According to r2SCAN, a neutral yttrium antisite on the sodium site (Y_Na) (site 2 of 2) in rhombohedral KNa2YCl6 (R3, rhombohedral) (calculated in a cell of 30 atoms) has a mean outward shift of the defect site's first shell of neighbours of -0.090 Å and a largest shift of a host atom of 0.194 Å.
At the LDA+U level, As substituting for P in LiEuPSe4 (Ama2) (25% As) shows a density of states within about 0.4 eV of the Fermi level of 0.373 states/eV per atom, a spin polarisation near the Fermi level of 91.61 %, a net spin moment of the cell of 27.99 μB and a largest spin moment on one atom of 6.744 μB.
According to MACE-MPA-0 (machine-learned potential), tetragonal CaRhBi2 (P4/nmm, tetragonal) has a shear modulus (Hill average) of 18.92 GPa, a Young's modulus (Hill average) of 48.98 GPa, an elastic constant C11 of 75.14 GPa, an elastic constant C12 of 36.10 GPa, an elastic constant C13 of 25.39 GPa and an elastic constant C33 of 47.72 GPa.
According to LDA, trigonal Mo3SnS7Te (P3m1, trigonal) has a density of states within about 0.4 eV of the Fermi level of 0.106 states/eV per atom.
When Bi2Se2Te (R-3m) is measured, the volume is 29.43 Å³/atom (diffraction). According to r2SCAN+D3(BJ), orthorhombic Bi2Se2Te (Immm, orthorhombic) has a volume of 33.4 Å³/atom.
According to r2SCAN+rVV10, a 2D sheet of monoclinic MnCo2Se6 (C2/m, monoclinic) (layer count 2) has a calculated band gap of 0.00 eV.
At the PBEsol level, the (10-10) surface of ScIrGa (P-62m) (18.2 Å film) shows a surface energy of 1.80 J/m2.
According to HSE06, orthorhombic ordered AlAs0.2Sb0.8 (Imm2, orthorhombic) has a volume of 28.0 Å³/atom.
According to r2SCAN, a (100)-oriented slab of Ba3Pd7In2 (≈14-Å-thick layer with the outermost In substituted by Ga, indices in the ordered crystal's lattice basis) (remark: doubtful: a label or description may not fit the structure that was computed) has a density of states within about 0.2 eV of the Fermi level of 0.439 states/eV per atom.
At the LDA level, a neutral aluminum monovacancy (V_Al) (site 2 of 5) in trigonal TiAl (P3m1, trigonal) (calculated in a cell of 40 atoms) shows a density of states within about 0.4 eV of the Fermi level of 0.889 states/eV per atom.
According to LDA, the (001) facet of tetragonal AuAgIn (P4/nmm, tetragonal) (8.7 Å thin film) (remark: doubtful) has a work function of 4.75 eV.
According to HSE06, Ca3TaNb3N8 (R-3m) has an elastic constant C33 of 337.2 GPa, an elastic constant C44 of 109.6 GPa and a Poisson's ratio (Hill average) of 0.207.
At the HSE06 level, rhombohedral FrICl2 (R-3m, rhombohedral) shows a calculated widest gap near the Fermi level of 3.602 eV and a calculated gap between filled and empty levels of 3.602 eV.
At the HSE06 level, ReB2-type RuB2 (P63/mmc) (remark: doubtful: it includes the strain energy of another functional's geometry) shows a formation energy of -0.35 eV/atom.
According to AM05, trigonal ordered Sn0.5Si0.125Ge0.375 (P3m1, trigonal) (remark: doubtful: it includes the strain energy of another functional's geometry) has a formation energy of 0.06 eV/atom.
At the PET-OMAD-S (machine-learned potential) level, tetragonal ordered Ta2.5Nb0.5Si2 (P4/m, tetragonal) shows a volume of 15.5 Å³/atom.
According to r2SCAN, tetragonal LaGa3Al (I4mm, tetragonal) has a lattice constant a of 4.517 Å, a lattice constant c of 10.14 Å, a density of 6.016 g/cm³, a mean distance to the nearest neighbour of 2.707 Å and a shortest distance between two atoms of 2.498 Å.
According to r2SCAN, Cu4P4As7N (P1) has a formation energy of 0.08 eV/atom.
According to r2SCAN, the (11-20) surface of CoPt2Cu (R-3m) (13.4 Å film) has a calculated band gap of 0.00 eV.
According to r2SCAN+D3(BJ), a neutral gallium antisite on the yttrium site (Ga_Y) (6-fold site) in hexagonal Y4GaN3 (P63/mmc, hexagonal) (calculated in a cell of 48 atoms) has a density of states within about 0.4 eV of the Fermi level of 0.246 states/eV per atom.
At the LDA level, the (010) facet of orthorhombic Ga5PAs3Sb (Imm2, orthorhombic) (4.0 Å thin film) shows a surface energy of 0.67 J/m2.
At the r2SCAN-L level, tungsten on the manganese site (W_Mn) in G-phase MnAl12 (sublattice concentration 1/4) shows a density of states within about 0.4 eV of the Fermi level of 0.306 states/eV per atom.
At the LDA level, orthorhombic ordered Ba0.5Ca0.5Au5 (Pmmm, orthorhombic) shows a density of states within about 0.4 eV of the Fermi level of 0.365 states/eV per atom.
At the r2SCAN+rVV10 level, tetragonal Ti2Co2Ni2GaAl (P-4m2, tetragonal) shows a density of states within about 0.4 eV of the Fermi level of 0.315 states/eV per atom, a spin polarisation near the Fermi level of 39.45 % and a largest spin moment on one atom of 1.414 μB.